DFT results

(1 1 0) VTaC2 surface (P4/mmm), 6.5 Å thick layer by PET-OMat-S (machine-learned potential) -> γ_surf 1.16 J m⁻²
ZrTaSnS6, sheet by PBE -> ΔH_f -0.95 eV per atom
InAlPSb (R3m) by rSCAN -> electronic DOS in a window of about ±0.4 eV centered on the Fermi energy 0.387 states/eV per atom
Fe2SeTe (Pmmn), (100) surface, 5.8 Å film by vdW-DF-cx -> E_vac − E_F 4.46 eV
Ru (Fm-3m), (001) surface, 9.4 Å film by PBEsol -> E_vac − E_F 4.97 eV; vs experiment: Ru (P63/mmc): work function 5.52 eV ((001) face, macroscopic work function)
Mg4CdS5 (R3m), I dopant on a S site (site 1 of 5), with 20% iodine by LDA (remark: doubtful) -> net spin magnetization integrated over the cell 0.168 μB, largest on-site spin moment 0.015 μB
LiOH (P4/nmm), isolated sheet, N = 2 layers by HSE06@PBE -> computed E_g (direct) 5.562 eV
rhombohedral graphite (C), isolated sheet, 1 ML by r2SCAN (remark: doubtful) -> E_vac − E_F 4.30 eV; vs experiment: C (graphene, P63/mmc): work function 4.6 eV (monolayer)
akimotoite (MgSiO3), (10-11) surface plane, 7.8 Å thick layer by PBE (remark: doubtful: it includes the strain energy of another functional's geometry) -> γ_surf 1.58 J m⁻²
c-BN by B3LYP -> computed largest gap near E_F 6.543 eV, computed ε(lowest unoccupied) − ε(highest occupied) 6.543 eV; vs experiment: band gap 6.0 eV (cubic (zincblende), indirect)
TaNb7C2N2 (Pm) by r2SCAN -> computed band gap 0.00 eV
CaHgP (P-62m) by PBE -> electronic DOS in a window of about ±0.4 eV centered on the Fermi energy 0.385 states/eV per atom
(0001) ilmenite-type LiNbO3 surface, 18.9 Å thick layer by PBE -> VBM depth below vacuum 6.92 eV
(11-20) CuPt-ordered InGaSb2 surface, 4.5 Å thick layer by SevenNet-l3i5 (machine-learned potential) -> γ_surf 0.30 J m⁻²
GeSi3 (Imm2), (010) surface, 6.4 Å film, hydrogen-capped by HSE06@PBE -> computed E_g (direct) 1.742 eV
Cr2I3Br3, isolated sheet by LDA (remark: doubtful) -> VBM depth below vacuum 6.25 eV
GeSi7 (Fmm2) by r2SCANh -> computed band gap 1.17 eV
In4AsP3 (P-43m), neutral P vacancy, 32-atom cell by LDA -> computed ε(lowest unoccupied) − ε(highest occupied) 0.000 eV
thenardite (Na2SO4) (Fddd), (0 1 0) surface plane, 9.5 Å thick layer by LDA -> VBM depth below vacuum 6.94 eV
PbHgS2 (R3m), Au dopant on a Hg site, substituted fraction x = 1/7 by rev-vdW-DF2 -> cell parameter a 4.064 Å, unit cell dimension c 22.55 Å, average nearest-neighbor distance at the 4-coordinate dopant site 2.509 Å, atomic volume change ΔΩ/Ω_0 -1.159 %
(11-20) θ-TaN surface, 5.9 Å thick layer by PW91 (remark: doubtful: it includes the strain energy of another functional's geometry) -> γ_surf 3.24 J m⁻²
Ru3Ga (P63/mmc) by LDA (remark: doubtful: it includes the strain energy of another functional's geometry) -> ΔH_f 0.08 eV per atom
(11-20) SiSn surface (P63mc), H-terminated 4.2 Å slab by HSE06@PBE -> conduction band minimum below the vacuum level 2.45 eV
SiGe5P6, isolated sheet by HSE06@PBE (remark: doubtful: the result may have an error that comes from the set-up or the analysis) -> VBM depth below vacuum 6.11 eV